vdW-DF3-opt1 predicts that BaBiS2F(100) surface (P4/nmm) (8.4 Å thick) has an electron affinity of 4.20 eV.
LDA predicts that I substituting for S (site 4 of 7) in TaW3S7Te (P3m1) (1 in 28) has a density of states within about 0.4 eV of the Fermi level of 0.295 states/eV per atom.
HISS predicts that La2CuSn6(010) surface (Amm2) (8.9 Å thick) (remark: doubtful: it includes the strain energy of another functional's geometry) has a surface energy of 0.81 J/m².
HSE06 gives Ti2W2C3(001) surface (C2/m) (15.4 Å thick) (remark: doubtful: it includes the strain energy of another functional's geometry) a surface energy of 2.89 J/m².
HSE06 predicts that a neutral Rh-on-Hf antisite in HfRhNiSn (F-43m) (32-atom cell) has a density of states within about 0.4 eV of the Fermi level of 0.469 states/eV per atom.
DD-r2SCANH predicts that the v_O⁰ defect (site 1 of 3) in ordered Sr0.5Ca0.5HfO3 (Imm2) (30 atoms per supercell) has a computed widest gap near the Fermi level of 3.607 eV and a computed gap between filled and empty levels of 2.561 eV.
optB88-vdW predicts that MgRuNiAl(110) surface (F-43m) (4.2 Å thick) (remark: doubtful: it includes the strain energy of another functional's geometry) has a surface energy of 1.82 J/m².
rMS-RPBEl predicts that the He_i⁰ defect in Hf4GePN2 (P-6m2) (32-site supercell, all Δμ = 0 relative to the elemental phases) (remark: doubtful: it includes the strain energy of another functional's geometry) has a formation energy of 3.22 eV.
r2SCAN gives ordered In0.5Ga0.5LuO3 (C2/m) (remark: doubtful) a hole mass (harmonic mean over directions) of 2.992 m_e.
r2SCAN predicts that the Sc_Ba defect (10-fold site) in Ba2CdS3 (Pnma) (1/16 substitution) has a substitution energy of 2.60 eV.
rVV10 predicts that VSn4S5Se5 (P3m1) has a lattice constant a of 3.774 Å and a lattice constant c of 29.44 Å.
LDA predicts that Y2Sc4InGaC2 (I4/mmm) (remark: doubtful: it includes the strain energy of another functional's geometry) has an energy of mixing from YSc2InC and YSc2GaC in the P4/mmm structure of 2.975 meV/atom.
LDA gives the Ga_Al defect in AlSi2O6 (C222) (1/4 substitution) (remark: doubtful: it includes the strain energy of another functional's geometry) a substitution energy of 3.50 eV.
LDA gives Mo substituting for Ge (site 2 of 2) in 4H-Ge (P63/mmc) (1 in 32) (remark: doubtful: the moment doesn't fit the electron count, so bands are partly filled on this k-mesh) a net spin moment of the cell of 0.761 μB and a largest spin moment on one atom of 0.613 μB.
r2SCAN gives Ta8Co(110) surface (I4/mmm) (6.8 Å thick) a density of states within about 0.2 eV of the Fermi level of 1.117 states/eV per atom.
HSE06 predicts that Y2PtSi(010) surface (Amm2) (4.0 Å thick) has a computed smallest direct gap of 0.372 eV.
r2SCAN predicts that the Ga_Ge defect in Sc2V2Ge2N (I4/mmm) (1/10 substitution) (remark: doubtful: the cells may differ in a second way, such as a distortion that only some of them made, so their differences needn't come from the stated change) has a lattice constant a of 3.906 Å, a lattice constant c of 13.99 Å, a mean distance from the doped site to its 9 nearest neighbours of 2.780 Å and a change in volume per atom of 0.137 %.
PBEsol gives Cr2MnZnF8 (C2/m) (remark: not the ground state) a lowest optical phonon at the zone centre (negative if imaginary) of 60.13 cm⁻¹.
r2SCAN gives the v_C⁰ defect in Ti6CO2 (Pnnm) (36 atoms per supercell) a mean outward shift of the defect site's first shell of neighbours of 0.035 Å and a largest shift of a host atom of 0.077 Å.
HSE06 predicts that Ca2MgTeS2 (Immm) (remark: doubtful: the cell and its end members may not have kept one structure) has an energy of mixing from Ca2MgS3 and Ca2MgTe3 in the Immm structure of 66.36 meV/atom.
HSE06 gives the I_Cl defect in Cs4HClBr2 (P2/m) (1/4 substitution) a computed widest gap near the Fermi level of 4.118 eV and a computed gap between filled and empty levels of 4.118 eV.
MACE-MPA-0 (machine-learned potential) predicts that the Sn_Ge defect in Mg3IrGa3Ge2 (P31m) (1/6 substitution) has a substitution energy of 0.37 eV.
PET-MAD-S 1.6 (machine-learned potential) gives CdSn4Se5 (I4/m) a volume of 26.6 Å³ per atom.
HSE06 gives a (110)-cut slab of Sn (t ≈ 8 Å, outermost Sn atoms replaced with Ge) a computed band gap of 0.00 eV.
HSE06 predicts that SrYAuSe3(010) surface (P21/m) (6.1 Å thick) has a surface energy of 0.74 J/m².
HSE06 predicts that ZnSnPBi (Cc) has a formation energy of -0.07 eV per atom.
HSE06 gives SrPtAs(11-20) surface (P-6m2) (6.4 Å thick) a computed band gap of 0.00 eV. As measured, bulk SrPtAs (P63/mmc) has a band gap of 0 eV (a metal, no gap).
rVV10 gives ordered GaSe0.5S0.5 (Cm) a computed smallest direct gap of 0.706 eV.
LDA gives a 2D form of SnGeS3 (P21/c) (1 layer thick) a cleavage energy of 0.33 J/m².
PBEsol+DMFT gives ZnNbF6 (P312) a computed band gap of 0.93 eV.
r2SCAN predicts that Se substituting for Sb (next to 1 Ga and 3 In) in In2Ga6As5Sb3 (P3m1) (1 in 9) has a substitution energy of -0.81 eV.
PBEsol gives Be2Hf(11-20) surface (P6/mmm) (5.7 Å thick) a work function of 4.35 eV.